Simulation summary

When a (10-17) slab of rhombohedral BaCa4Te5 (R-3m) is calculated with r2SCAN+rVV10, the E_surf is 0.54 J/m2. When orthorhombic Sc2Fe2RuAl (Cmcm) (temperature: 1600) is calculated with PET-OMat, by classical dynamics, the mean CLTE, 300 K to 1600 K (MD, universal potential) is 13.2 ×10⁻⁶ K⁻¹. We ran r²SCAN on Ba2Sr4AlSiO9F (I-4) and found that its formation energy from the elements is -3.29 eV/atom. When monoclinic Ni7CuGeSi3 (Pm) is calculated with r²SCAN, the bulk modulus is 201 GPa. When rhombohedral Sc4C2SI (R-3m) is calculated with r²SCAN, the cell volume per atom is 17.1 Å³ per atom. When a neutral Te vacancy in NaYTe2 (R-3m) is calculated with r2SCAN+rVV10, the ΔM_tot per vacancy is 0.00 μB. We ran r2SCAN+rVV10 on InGaAs2 (Pna21) and found that its cell volume per atom is 25.1 Å³ per atom. When B7N5 (C2/m) is calculated with r²SCAN, the formation energy from the elements is -0.91 eV/atom. We ran r²SCAN on cubic ScAgSi (F-43m) and found that its cell volume per atom is 19.9 Å³ per atom. When monoclinic Nb3VO10 (P2_1/c) is calculated with HSE06, the calculated minimum direct band gap is 3.10 eV. We ran r²SCAN on Pd4B (Pm-3m) and found that its formation energy from the elements is -0.03 eV/atom. We ran r²SCAN on monoclinic Co3Rh (C2/m) and found that its max. atomic moment is 2.14 μB, its μ_0M_s is 1.65 T, its magnitude of the spin polarisation P at the Fermi energy is 60 % and its min(E_non-FM) − E_FM is 67 meV per magnetic atom. When a (100) slab of orthorhombic GeSi2O6 (Pnma) (against: GaAs) is calculated with HSE06, as a correction to r2SCAN, the HSE06-calculated ionization energy (IE) is 9.60 eV and the electron affinity χ calculated with HSE06 is 3.64 eV. When triclinic GdSc15O24 (P1) is calculated with r²SCAN, the cell volume per atom is 12.4 Å³ per atom. When orthorhombic NiAs (Cmcm) is calculated with r²SCAN, the cell volume per atom is 15.5 Å³ per atom. Experimentally, NiAs (P63/mmc) has a volume of 14.07 Å³/atom (diffraction). When the (10-12) surface of Hf2Al (P63/mmc) is calculated with r²SCAN, the work function Φ is 3.95 eV.